Formula  Space group  lab value  Theory  Volume [Å³ per atom]
TeO2  P21/c  TeO2 (P41212): volume 14.66 Å³/atom (diffraction)  DFT-PBE  17.0
Rb2Cd2O3  P21/c, No. 14  -  DFT (r2SCAN)  19.4
cubic perovskite SrTaO3  Pm-3m, No. 221  -  DFT-PBE  13.4
AgPb2HgO6  Cmmm  -  DFT (r2SCAN)  14.5